Formula  Symmetry  Case  Functional  Result  expt.
ZnAl$_{2}$Se$_{4}$  P$\bar{3}$m1  -  HSE06 hybrid DFT  theoretical min. direct gap 0.99 eV  ZnAl2Se4 (I-4): band gap = 3.52 eV (13 K, optical energy gap)
TaMoO  P6$_{3}$/mmc  -  r2SCAN meta-GGA  atomic volume 15.9 Å^3/atom  -
HfNbC$_{2}$  R$\bar{3}$m  -  r2SCAN+DMFT at 600 K with a fixed double counting  magnetic-ion share of the DMFT DOS at the gap edge where that share is smaller (0 if gapless or if a wide band sets the gap) 0.00 %  -
YAuO2  R-3m  -  r2SCAN meta-GGA  theoretical E$_{g}$ 3.02 eV  -
Lu$_{3}$O$_{4}$  C2/m  -  r2SCAN meta-GGA  atomic volume 13.9 Å^3/atom  -
TiMnFeAl  F$\bar{4}$3m  (100) surface  r2SCAN meta-GGA  surface formation energy 2.03 J m-2  -
RuAl$_{2}$Si  C2/m  -  r2SCAN meta-GGA  theoretical E$_{g}$ 0.00 eV  -
Al$_{2}$N  Pmn2$_{1}$  -  r2SCAN meta-GGA  magnetic moment per atom 0.00 Bohr magnetons per atom  -
MnCo$_{2}$Cu$_{2}$Be$_{2}$Ga  P4/mmm  -  r2SCAN meta-GGA  atomic volume 10.8 Å^3/atom  -
Mo$_{4}$Co$_{3}$Si$_{5}$  Amm2  -  r2SCAN, Reuss's bound at 300 K  Reuss bulk modulus K$_{R}$ at 300 K (r2SCAN) 254.0 GPa  -
Zn4As2Se  P4/mmm  -  r2SCAN+rVV10  theoretical E$_{g}$ 0.53 eV  -
CrAs  P4/nmm  -  r2SCAN meta-GGA  atomic volume 16.7 Å^3/atom  CrAs (Pnma): volume = 15.57 Å³/atom (diffraction)